{"compound": "AgBi2IrO8", "space_group": "Cmmm", "method": "r2SCAN meta-GGA", "E_f [eV per atom]": -0.76}
{"compound": "Ca3Rh2Bi4", "space_group": "C2/m", "method": "r2SCAN+rVV10", "lightness (L*)": 74, "a* value": 0.00, "b* (CIELAB color)": 6, "C*": 6}
{"compound": "C₂₄H₁₈N₄", "space_group": "#2", "method": "r2SCAN+rVV10", "2p orbital population per C atom (occupied states)": 2.8, "C 2p-band center vs. VBM (occupied states) [eV]": -4.84, "1s orbital population per H atom (occupied states)": 0.7, "H 1s-band center vs. VBM (occupied states) [eV]": -5.85, "2p orbital population per N atom (occupied states)": 3.4, "N 2p-band center vs. VBM (occupied states) [eV]": -3.64}
{"compound": "KCd₂MoF₈", "space_group": "#10", "method": "r2SCAN+U", "local magnetic moment on Mo [μ_B]": 1.75}
{"compound": "TiAu2Zn2", "space_group": "Cmcm", "method": "r2SCAN meta-GGA", "3d orbital population per Ti atom (occupied states)": 3.2, "centre of gravity of the occupied Ti 3d states with respect to the Fermi energy [eV]": -1.96, "5d orbital population per Au atom (occupied states)": 9.7, "centre of gravity of the occupied Au 5d states with respect to the Fermi energy [eV]": -5.30, "3d orbital population per Zn atom (occupied states)": 10, "centre of gravity of the occupied Zn 3d states with respect to the Fermi energy [eV]": -7.73}
{"compound": "CaTa4O11", "space_group": "P6322", "method": "HSE06 hybrid DFT", "theoretical Eg^dir [eV]": 5.22, "theoretical Eg (with SOC) [eV]": 4.93, "theoretical min. direct gap (incl. SOC) [eV]": 5.09, "experiment": "band gap = 4.5 eV (optical transmission), band gap = 4.4 eV (powder)"}
{"compound": "Li₂CaPuO₆", "space_group": "#148", "method": "r2SCAN shifted to the HSE06 gap with spin–orbit coupling", "theoretical absorption threshold measured from the band-gap energy [eV]": 0.02, "threshold energy for direct absorption of 10 per micrometer [eV]": 2.24, "direct optical absorption coefficient α at λ = 589 nm [per μm]": 0.00, "ideal solar cell efficiency for a 0.5 μm thick absorber with direct absorption only [%]": 16.5}
{"compound": "Ca2Pd4AgGa3", "space_group": "P-4m2", "method": "r2SCAN meta-GGA", "stiffness coefficient c11 [GPa]": 105, "stiffness coefficient c12 [GPa]": 80.7, "stiffness coefficient c13 [GPa]": 89.5, "stiffness coefficient c33 [GPa]": 137, "stiffness coefficient c44 [GPa]": 25.7, "stiffness coefficient c66 [GPa]": 37.8}
{"compound": "C₃H₆N₂O₄", "space_group": "#14", "method": "r2SCAN+rVV10", "2p orbital population per N atom (occupied states)": 2.8, "N 2p-band center vs. VBM (occupied states) [eV]": -6.05}
{"compound": "NaIrIO₆", "space_group": "#149", "method": "r2SCAN meta-GGA", "5d orbital population per Ir atom (occupied states)": 6.6, "Ir 5d-band center vs. VBM (occupied states) [eV]": -3.54, "5p orbital population per I atom (occupied states)": 1.6, "I 5p-band center vs. VBM (occupied states) [eV]": -7.61, "2p orbital population per O atom (occupied states)": 4.8, "O 2p-band center vs. VBM (occupied states) [eV]": -4.08}
{"compound": "RbCrCl3", "space_group": "C2/c", "method": "r2SCAN+U+rVV10", "E_f [eV per atom]": -1.75}
{"compound": "C₁₀H₁₄O₃Se", "space_group": "#2", "method": "r2SCAN+rVV10", "minimum C–H interatomic distance [Å]": 1.09, "minimum C–O interatomic distance [Å]": 1.22, "minimum C–Se interatomic distance [Å]": 2.01}
{"compound": "BaAg₂O₃", "space_group": "#59", "method": "r2SCAN meta-GGA", "Bader partial charge averaged over Ag sites [e]": 0.84, "Bader partial charge averaged over Ba sites [e]": 1.57, "Bader partial charge averaged over O sites [e]": -1.09}
{"compound": "Fr2UF8", "space_group": "I4/mmm", "method": "r2SCAN+U", "Bader partial charge averaged over Fr sites [e]": 0.97, "Bader partial charge averaged over U sites [e]": 3.37, "Bader partial charge averaged over F sites [e]": -0.66}
{"compound": "Cs2ZnCl4", "space_group": "Pnma", "method": "r2SCAN+rVV10", "energy separation ΔE to the next valence band [eV]": 0.00}
{"compound": "Sr₃NiIn₃", "space_group": "#12", "method": "r2SCAN meta-GGA", "theoretical bandgap [eV]": 0.00}